DFT results

Calculations on Al2InPAs2 [#44] with DFT (PBE) yield an atomic volume of 24.4 Å3/atom.
Calculations on HgCl [I4/mmm] with rev-vdW-DF2 yield an atomic volume of 27.6 Å3/atom. In the lab, HgCl (I4/mmm) shows a volume of 27.35 Å³/atom (diffraction).
Calculations on Hf3SnO8 [#65] with DFT (PBE) yield an atomic volume of 12.7 Å3/atom.
Calculations on RuPd4PtSi3 [#6] with SevenNet-0 (machine-learned potential) yield an atomic volume of 14.5 Å3/atom.
With CHGNet 0.3.0 (machine-learned potential), we obtain for Ge5Si3 [#156] (-0.8% uniaxial strain along [11-20]) an atomic volume of 22.5 Å3/atom.
Calculations on NbTiPb2O6 [#123] (at 10 GPa) with SevenNet-0 (machine-learned potential) yield an atomic volume of 12.5 Å3/atom.
Calculations on Mg4SSe3 [#156] with AM05 yield an atomic volume of 26.0 Å3/atom.
Calculations on W3NbSe8 [#25] (-1% biaxial strain in the (010) plane) with DFT-LDA yield an atomic volume of 19.5 Å3/atom.
With DFT-LDA, we obtain for Pb2ZrTiO6 [Pmm2] (+1% biaxial strain in the (010) plane) an atomic volume of 13.3 Å3/atom.
Calculations on Mg3Cs2N2Se [#191] with DFT (PBE) yield an atomic volume of 33.4 Å3/atom.
Calculations on VGaSr2O6 [#225] with DFT (PBEsol) yield an atomic volume of 11.3 Å3/atom.
Calculations on cubic ZrO2 with r2SCAN+rVV10 yield an atomic volume of 10.9 Å3/atom. As measured, it has a volume of 11.34 Å³/atom (diffraction).